{"compound": "In2AlN2As", "space_group": "P3m1", "method": "PET-OMat-S (machine-learned potential)", "remark": "without LO-TO splitting", "highest zone-center phonon frequency [cm-1]": 553}
{"compound": "lithium manganese phosphate", "space_group": "R-3, no. 148", "method": "SCAN", "remark": "not the ground state", "computed band gap [eV]": 2.84}
{"compound": "LaMg7", "space_group": "P4/mmm, no. 123", "system": "+2% biaxial strain in the (001) plane", "method": "SevenNet-l3i5 (machine-learned potential)", "energy relative to the unstrained cell [meV/atom]": 0.839, "mean in-plane stress, positive in tension [GPa]": 0.251}
{"compound": "rock-salt PbTe", "space_group": "Fm-3m", "system": "-1% uniaxial strain along [001]", "method": "PBE", "remark": "doubtful", "mean electronic relative permittivity": 26.69, "long-wavelength refractive index (mean over directions)": 5.166, "experiment": "unstrained PbTe (Fm-3m): electronic permittivity 33 (approximate value), refractive index 5.66 (at 10000 nm, 300 K)"}
{"compound": "scandium niobate", "space_group": "P-4m2, no. 115", "system": "at 2 GPa", "method": "GW (G0W0@PBE)", "computed smallest direct gap [eV]": 3.242, "experiment": "ScNbO4 (monoclinic wolframite-type, P2/c) at ambient pressure: band gap 4.8 eV (powder, UV-vis diffuse reflectance)"}
{"compound": "Nb2TiRe", "space_group": "P2/m", "system": "-1.2% biaxial strain in the (001) plane", "method": "PBEsol", "volume [Å³/atom]": 16.0}
{"compound": "I2NbP2Sc", "space_group": "P2/m, no. 10", "method": "PBE+D3(BJ)", "mean distance from the Sc site to its 4 nearest neighbours [Å]": 2.576}
{"compound": "Al2BaHfO6", "space_group": "P4/mmm, no. 123", "method": "MS2", "computed smallest direct gap [eV]": 2.711}
{"compound": "t-zirconia", "system": "+2% biaxial strain in the (110) plane", "method": "r²SCAN", "computed smallest direct gap [eV]": 4.644, "experiment": "ZrO2 (tetragonal, P42/nmc): smallest direct gap 5.87 eV (film, nanostructure, 5 nm layers in Al2O3 nanolaminate, Al2O3 absorption subtracted, optical transmission and reflection)"}
{"compound": "CoNiRuSi6", "space_group": "P3m1, no. 156", "system": "+2.25% shear strain between [11-20] and [0001]", "method": "PBEsol", "density of states within about 0.2 eV of the Fermi level [states/eV per atom]": 0.351, "energy relative to the unstrained cell [meV/atom]": 1.096, "shear stress [GPa]": 1.198}
{"compound": "LiScS2", "space_group": "P3m1", "system": "+2% biaxial strain in the (0001) plane", "method": "PBE+D3(BJ)", "energy relative to the unstrained cell [meV/atom]": 3.652, "mean in-plane stress, positive in tension [GPa]": 1.472}
{"compound": "C3Si2Ti", "space_group": "I-4m2, no. 119", "system": "+2% biaxial strain in the (001) plane, other dimensions held", "method": "GW (G0W0@PBE)", "computed band gap [eV]": 1.37}
{"compound": "Ga2S3SeTl2", "space_group": "Pm, no. 6", "method": "PBE", "remark": "doubtful", "hole mass (harmonic mean over directions) [m_e]": 1.534}
{"compound": "MoReS3Se", "space_group": "P3m1, no. 156", "method": "r²SCAN", "density of states within about 0.2 eV of the Fermi level [states/eV per atom]": 0.405}
{"compound": "hcp ruthenium", "space_group": "P63/mmc, no. 194", "method": "GFN1-xTB (tight binding)", "elastic constant C44 [GPa]": 131.1, "Poisson's ratio (Hill average)": 0.224, "longitudinal speed of sound in a polycrystal [km/s]": 5.860, "transverse speed of sound in a polycrystal [km/s]": 3.494, "elastic Debye temperature [K]": 477.0, "experiment": "C44 189.2 GPa (hexagonal, single crystal, 293 K, ultrasonic), Poisson's ratio 0.25 (hcp), longitudinal speed of sound 6530 m/s, or 6.53 km/s, transverse speed of sound 3.93 km/s (single crystal, 295 K), Debye temperature 600 K (hexagonal)"}
{"compound": "In2CH2", "space_group": "I-4m2, no. 119", "method": "PBE0", "computed band gap [eV]": 1.91}